| formula | space group | system | lab value | functional | remark | result |
|---|---|---|---|---|---|---|
| In6Mg5Sr | - | slab cut parallel to the (010) plane, film thickness ca. 7 Å, Miller indices {110} referred to the underlying tetragonal lattice | - | r2SCAN | - | density of states within about 0.2 eV of the Fermi level 0.522 states/eV per atom |
| Mg3MnO4 | Cmmm | neutral Mg vacancy (site 2 of 2), 32-atom cell | - | HISS | doubtful | calculated widest gap near the Fermi level 3.020 eV |
| Ba2In2O5 | Ima2 | thallium dopant on an indium site (Tl_In) (4-fold site), Tl doping level: 25% | - | HSE06 | - | lattice constant a 16.85 Å; lattice constant b 6.118 Å; lattice constant c 5.979 Å; mean distance from the doped site to its 4 nearest neighbours 2.149 Å; change in volume per atom 0.807 % |
| BaCu2Rh | R3m | (11-20) face, film thickness 8.6 Å | - | HSEsol+SOC | doubtful: it includes the strain energy of another functional's geometry | surface energy 0.96 J/m² |
| O2PdRh | R-3m | (10-10) face, film thickness 5.2 Å | bulk O2PdRh (R-3m): band gap 0 eV (metallic, no gap) | HISS | - | calculated band gap 0.00 eV |
| Ga5Mg2 | I4/mmm | neutral vacant gallium site (Va_Ga) (9-fold site), 28-atom supercell | - | HSE06 | - | density of states within about 0.4 eV of the Fermi level 0.294 states/eV per atom |
| Pb6SSe3Te2 | P4mm | neutral Te-on-Se antisite (site 1 of 3), 24-atom cell, from the pure elements | - | r2SCAN | - | formation energy 0.43 eV |
| CaO8SrY4 | Amm2 | - | - | PBEsol | - | shear modulus (Hill average) 50.66 GPa; Young's modulus (Hill average) 134.3 GPa; highest zone-centre vibration of the computed cell 595.9 cm⁻¹; energy of mixing from SrY2O4 and CaY2O4 in the Cmcm structure 1.376 meV/atom; Poisson's ratio (Hill average) 0.325; longitudinal speed of sound in a polycrystal 6.195 km/s |